Calculated properties

[PET-OMat-S (machine-learned potential)] HfV₂Te₄ in C2/m, no. 12 (remark: not the ground state): E_form = -0.47 eV per atom
[rVV10] C₂₈H₁₂F₄N₄O₂S₂ in P-1, no. 2, at 3 GPa (remark: doubtful: the cell isn't fully relaxed): mean atomic volume = 9.7 A^3/atom [lab value: C28H12F4N4O2S2 (P-1) at ambient pressure: volume = 11.58 Å³/atom (298 K, diffraction)]
[SOGGA] stannite Cu₂CdSnTe₄, +3% uniaxial strain along [100]: mean atomic volume = 29.3 A^3/atom
[r2SCAN+rVV10] CdI3 in C2: median ħω of optical transitions = 5.316 eV
[DFT-r2SCAN] RuAgCo₂Al₄ in I4/mmm, no. 139: mean atomic volume = 12.8 A^3/atom
[DFT-HSE06] chalcopyrite AgInSe₂ in I-42d, no. 122, +1.6% uniaxial strain along [001]: mean atomic volume = 28.3 A^3/atom [lab value: unstrained AgInSe2 (I-42d): volume = 27.00 Å³/atom (diffraction)]
[rev-vdW-DF2] Ba₂AuNiSb₂ in P-6m2, no. 187: density of states N(E) averaged over approximately EF ± 0.2 eV = 0.648 states/eV per atom
[PET-OMat-S (machine-learned potential)] TiZrBi in P4/nmm, no. 129 (remark: doubtful: the cell is unstable against strain in DFT): polycrystalline shear modulus in the Voigt-Reuss-Hill approximation = 20.03 GPa, Young's modulus (Voigt–Reuss–Hill average) = 55.43 GPa, elastic constant C11 = 92.79 GPa, elastic constant C12 = 81.21 GPa, elastic constant C13 = 45.68 GPa, elastic constant C33 = 195.2 GPa